Task: estimate the r²SCAN result for CoNi5 (P4/mmm, No. 123).
Answer: ΔHf 0.0 eV/atom

Q: What does PBEsol give for Ru2In3Pb (Pmma)?
A: The electronic density of states near the Fermi level (within about 0.4 eV) is 0.592 states/eV per atom, the Hill-averaged shear modulus GH is 52.47 GPa, the modulus of elasticity (Hill average) is 135.3 GPa, the max. Γ phonon freq. (computed cell) is 234.4 cm^-1, the ΔE vs. Fmmm order is 2.019 meV/atom and the Voigt-Reuss-Hill Poisson ratio ν_VRH is 0.290.

Q: What does PBEsol give for MnPtBi2O8 (Cmmm, No. 65)?
A: The electronic density of states near the Fermi level (within about 0.4 eV) is 0.343 states/eV per atom, the spin polarization P close to the Fermi level is 4.70 % and the maximum spin magnetic moment on a single atom is 2.687 μ_B.

Task: estimate the SOGGA11 result for Nb5Te4 (I4/m).
Answer: electronic density of states near the Fermi level (within about 0.2 eV) 0.623 states/eV per atom

Task: estimate the WC result for TaGe2 (P6_222, No. 180).
Answer: electronic density of states near the Fermi level (within about 0.2 eV) 0.364 states/eV per atom

Task: estimate the HSE06 result for BaAu2AlSn (P4/nmm, No. 129) (remark: doubtful: it includes the strain energy of another functional's geometry).
Answer: ΔHf -0.6 eV/atom

Q: What does r²SCAN give for MnNbO3 (R-3c, No. 167) (spins alternating (0001) planes)?
A: The volume per atom is 12 Å3/atom.

Task: estimate the BEEF-vdW result for Co3Ni3Cu2 (Pmn2_1, No. 31).
Answer: electronic density of states near the Fermi level (within about 0.4 eV) 1.109 states/eV per atom, spin polarization P close to the Fermi level -68.79 % and maximum spin magnetic moment on a single atom 1.673 μ_B

Q: What does rVV10 give for C7H10Se5 (P1)?
A: The mh* (harmonic average over directions) is 1.747 m_e.

Q: What does r²SCAN give for InGaPSb (R3m, No. 160) (-1.5% uniaxial strain along [11-20])?
A: The volume per atom is 27 Å3/atom.

Q: What does HSE06 give for ordered TiIn0.5Al0.5 (P4/mmm, No. 123)?
A: The electronic density of states near the Fermi level (within about 0.2 eV) is 0.542 states/eV per atom, the Fermi-surface average of vF is 4.312 10⁵ m/s, the Hill-averaged shear modulus GH is 72.75 GPa, the modulus of elasticity (Hill average) is 180.2 GPa, the elastic stiffness constant C11 is 217.6 GPa and the elastic stiffness constant C12 is 65.65 GPa.

Q: What does PBEsol give for HgAsSb (P3m1) (-1% biaxial strain in the (0001) plane)?
A: The direction-averaged in-plane stress σip (positive for tension) is -0.442 GPa.

Q: What does vdW-DF give for SrCd5Bi4 (P-3m1, No. 164) (+1% uniaxial strain along [11-20])?
A: The electronic density of states near the Fermi level (within about 0.2 eV) is 0.268 states/eV per atom.

Task: estimate the HSE06+D3 result for LaFCl2 (R3m) (at 4 GPa) (remark: doubtful: two programs disagree under rev-vdW-DF2).
Answer: CBM effective mass 0.91 m_e

Q: What does PET-OMat-S (machine-learned potential) give for Pt6ZnSb (P4/mmm, No. 123) (+2.4% biaxial strain in the (001) plane)?
A: The strain energy is 9.149 meV/atom and the direction-averaged in-plane stress σip (positive for tension) is 3.539 GPa.

Q: What does LDA give for NiSi2P3 (Cm)?
A: The ΔHf is -0.3 eV/atom.

Measurements on V2C (P-3m1) find a density of 5.75 g/cm³ (Mo2C type, x-ray).
Q: What does r²SCAN give for V2C (P-3m1, No. 164) (remark: doubtful)?
A: The calculated density is 5.848 g/cm³.

Experiment gives Zn2TiO4 (P4322) a volume of 10.81 Å³/atom (diffraction).
Task: estimate the MACE-MPA-0 (machine-learned potential) result for ordered inverse spinel Zn2TiO4.
Answer: volume per atom 11 Å3/atom

Task: estimate the r²SCAN result for Ni2Au2In5Bi (P3m1).
Answer: calculated density 9.970 g/cm³, average distance from each atom to its closest neighbor 2.716 Å, lattice constant a 4.431 Å, lattice parameter c 12.68 Å and ⟨dNN⟩ (Au site, 11-fold coordination) 2.993 Å

Task: estimate the PBEsol result for ordered Cd0.6Zn0.4Te (I-4m2, No. 119).
Answer: Debye temperature from elastic wave velocities 180.4 K

Measurements on C2H5N3O3 (Cc) find a volume of 8.42 Å³/atom (77 K, diffraction).
Task: estimate the r²SCAN+D3(BJ) result for C2H5N3O3 (Cc, No. 9).
Answer: volume per atom 8 Å3/atom

Task: estimate the TASK result for SiCl3 (R-3, No. 148).
Answer: calculated direct gap Eg,dir 6.647 eV

Task: estimate the HSE06 result for Mn2Co3Au3 (Pmmm, No. 47) (remark: doubtful: it relaxed to a cell whose proportions differ from the given one's by over 8%).
Answer: calculated band gap Eg 0.0 eV

Task: estimate the PBE0-1/3 result for Li12As2BiP (Imm2).
Answer: calculated direct gap Eg,dir 2.936 eV

Q: What does r²SCAN give for RbCuCoTe2 (I-4m2, No. 119)?
A: The electronic density of states near the Fermi level (within about 0.2 eV) is 0.338 states/eV per atom, the spin polarization P close to the Fermi level is -20.20 % and the maximum spin magnetic moment on a single atom is 2.270 μ_B.

Q: What does PBEsol give for CrPt2Cd (P4/mmm, No. 123)?
A: The volume per atom is 15 Å3/atom.

Task: estimate the LDA result for Ti7In4 (R-3m, No. 166) (+1% uniaxial strain along [0001]) (remark: doubtful).
Answer: maximum spin magnetic moment on a single atom 0.002 μ_B

Task: estimate the PBEsol result for Ca4CoSe5 (R-3m, No. 166).
Answer: ΔHf -1.5 eV/atom

Task: estimate the BEEF-vdW result for Fe2Co2Ni5 (C2/m, No. 12) (remark: doubtful: it includes the strain energy of another functional's geometry).
Answer: ΔHf 0.0 eV/atom

Task: estimate the r²SCAN result for Ga4P3N (Pm-3m, No. 221) (remark: doubtful).
Answer: electronic density of states near the Fermi level (within about 0.2 eV) 0.421 states/eV per atom

Task: estimate the MACE-MPA-0 (machine-learned potential) result for CuAg7 (Fm-3m, No. 225).
Answer: volume per atom 17 Å3/atom

Q: What does r²SCAN+D3(BJ) give for PtTe2 (P6_3/mmc, No. 194)?
A: The electronic density of states near the Fermi level (within about 0.2 eV) is 0.424 states/eV per atom and the energy difference ΔE with respect to the octahedral 1T phase is 299.1 meV/atom.